Simulation summary

Q: What does MACE-MPA-0 (machine-learned potential) give for Ga2In2P3Sb (Amm2)?
A: The lowest Γ-point phonon frequency excluding acoustic modes (imaginary reported as negative) is 45.83 cm^-1.

Task: estimate the SevenNet-0 (machine-learned potential) result for ordered In0.5Al0.5Sb (P3m1) (-1.2% biaxial strain in the (0001) plane).
Answer: lowest Γ-point phonon frequency excluding acoustic modes (imaginary reported as negative) 43.50 cm^-1

Q: What does SevenNet-l3i5+D3(BJ) (machine-learned potential) give for TaLaSn2O6 (C2/m)?
A: The lowest Γ-point phonon frequency excluding acoustic modes (imaginary reported as negative) is -76.34 cm^-1.

Task: estimate the GFN1-xTB (tight binding) result for SnSi3Ge4 (Pmm2).
Answer: lowest Γ-point phonon frequency excluding acoustic modes (imaginary reported as negative) 47.08 cm^-1

Q: What does PET-OMAD-S (machine-learned potential) give for Nb2TaHfN4 (P2/m)?
A: The lowest Γ-point phonon frequency excluding acoustic modes (imaginary reported as negative) is -238.7 cm^-1.

Q: What does DFT-PBEsol give for Ga2AsCl (Pmn21) (-1% biaxial strain in the (001) plane)?
A: The lowest Γ-point phonon frequency excluding acoustic modes (imaginary reported as negative) is 43.37 cm^-1.

Q: What does DFT (LDA) give for pyrite-type MgTe2 (Pa-3) (-1.5% biaxial strain in the (111) plane)?
A: The lowest Γ-point phonon frequency excluding acoustic modes (imaginary reported as negative) is 52.70 cm^-1.

Q: What does DFT (LDA) give for CuAgSc2 (P4mm)?
A: The lowest Γ-point phonon frequency excluding acoustic modes (imaginary reported as negative) is 135.1 cm^-1.

Task: estimate the DFT (r2SCAN) result for α-quartz SiO2 (P3221).
Answer: lowest Γ-point phonon frequency excluding acoustic modes (imaginary reported as negative) 129.2 cm^-1

Q: What does SevenNet-0 (machine-learned potential) give for CuLi2AgS2 (P-6m2)?
A: The lowest Γ-point phonon frequency excluding acoustic modes (imaginary reported as negative) is -93.06 cm^-1.

Q: What does MACE-MPA-0 (machine-learned potential) give for Mn2VNbO6 (R3) (remark: not the ground state)?
A: The lowest Γ-point phonon frequency excluding acoustic modes (imaginary reported as negative) is 30.47 cm^-1.

Task: estimate the MACE-MPA-0 (machine-learned potential) result for MoNaS3 (Pm-3m).
Answer: lowest Γ-point phonon frequency excluding acoustic modes (imaginary reported as negative) -165.1 cm^-1

Q: What does DFT-PBEsol give for AlGa2InO6 (R3)?
A: The lowest Γ-point phonon frequency excluding acoustic modes (imaginary reported as negative) is 149.7 cm^-1.

Q: What does DFT (r2SCAN) give for cubic Laves phase Al2La (Fd-3m)?
A: The lowest Γ-point phonon frequency excluding acoustic modes (imaginary reported as negative) is 106.8 cm^-1.

Q: What does CHGNet 0.3.0 (machine-learned potential) give for alpha-B (R-3m) (+0.75% uniaxial strain along [1-100])?
A: The lowest Γ-point phonon frequency excluding acoustic modes (imaginary reported as negative) is 276.6 cm^-1.

Task: estimate the DFT (LDA) result for CaFCl (F-43m) (on the lattice of PbFCl).
Answer: lowest Γ-point phonon frequency excluding acoustic modes (imaginary reported as negative) -59.71 cm^-1, one-third of the trace of the high-frequency dielectric tensor 2.681, isotropically averaged refractive index n(λ → ∞) 1.637 and optical birefringence (extraordinary minus ordinary) 0.000
In the lab, unstrained CaFCl (P4/nmm) shows a refractive index of 1.668 (at 589 nm, in the basal plane).

Q: What does DFT (LDA) give for MgO (P42/mnm)?
A: The lowest Γ-point phonon frequency excluding acoustic modes (imaginary reported as negative) is 103.7 cm^-1, the one-third of the trace of the high-frequency dielectric tensor is 2.905, the isotropically averaged refractive index n(λ → ∞) is 1.705 and the optical birefringence (extraordinary minus ordinary) is -0.017.
Experimentally, MgO (cubic, Fm-3m) has an electronic permittivity of 2.964. Experimentally, MgO (periclase, Fm-3m) has a refractive index of 1.74 (visible light).

Q: What does MACE-MPA-0 (machine-learned potential) give for V2HgS4 (Fd-3m)?
A: The lowest Γ-point phonon frequency excluding acoustic modes (imaginary reported as negative) is -48.74 cm^-1.

Task: estimate the DFT-PBEsol result for MgAs2O6 (P42/mnm).
Answer: lowest Γ-point phonon frequency excluding acoustic modes (imaginary reported as negative) 94.08 cm^-1

Q: What does DFT-PBEsol give for Mg2SSe (P3m1)?
A: The lowest Γ-point phonon frequency excluding acoustic modes (imaginary reported as negative) is 69.49 cm^-1.

Q: What does PET-OMat-S (machine-learned potential) give for CoIr7Hf4 (C2/m)?
A: The lowest Γ-point phonon frequency excluding acoustic modes (imaginary reported as negative) is -93.50 cm^-1.

Task: estimate the rigid-ion Morse (force field) result for ilmenite-type ZnSiO3 (R-3).
Answer: lowest Γ-point phonon frequency excluding acoustic modes (imaginary reported as negative) 153.5 cm^-1

Q: What does PET-OMat-S (machine-learned potential) give for TaNbMoC3 (Imm2)?
A: The lowest Γ-point phonon frequency excluding acoustic modes (imaginary reported as negative) is 82.18 cm^-1.

Task: estimate the rev-vdW-DF2 result for Ge2TeSe (P4/mmm).
Answer: lowest Γ-point phonon frequency excluding acoustic modes (imaginary reported as negative) -112.2 cm^-1

Task: estimate the PET-OMat-S (machine-learned potential) result for ordered AlP0.8As0.2 (I-4).
Answer: lowest Γ-point phonon frequency excluding acoustic modes (imaginary reported as negative) 136.9 cm^-1

Q: What does MACE-MPA-0 (machine-learned potential) give for Au3Fe2 (I4/mmm)?
A: The lowest Γ-point phonon frequency excluding acoustic modes (imaginary reported as negative) is 49.29 cm^-1.

Task: estimate the PET-OMat-S (machine-learned potential) result for Sn3Y (Fm-3m) (at 2 GPa).
Answer: lowest Γ-point phonon frequency excluding acoustic modes (imaginary reported as negative) 72.99 cm^-1

Q: What does DFT (r2SCAN) give for PbCdSeTe (R3m) (+0.8% uniaxial strain along [0001])?
A: The lowest Γ-point phonon frequency excluding acoustic modes (imaginary reported as negative) is 42.27 cm^-1.

Task: estimate the PET-OMat-S (machine-learned potential) result for Co2PtMn (P4mm).
Answer: lowest Γ-point phonon frequency excluding acoustic modes (imaginary reported as negative) 66.17 cm^-1

Task: estimate the DFT-PBEsol result for AgAl3 (P4/mmm).
Answer: lowest Γ-point phonon frequency excluding acoustic modes (imaginary reported as negative) 75.54 cm^-1

Task: estimate the PBE+U result for ordered Cd0.5Zn0.5O (P3m1).
Answer: lowest Γ-point phonon frequency excluding acoustic modes (imaginary reported as negative) 67.21 cm^-1

Task: estimate the PET-OMat-S (machine-learned potential) result for PbSiGe2 (P2).
Answer: lowest Γ-point phonon frequency excluding acoustic modes (imaginary reported as negative) 26.92 cm^-1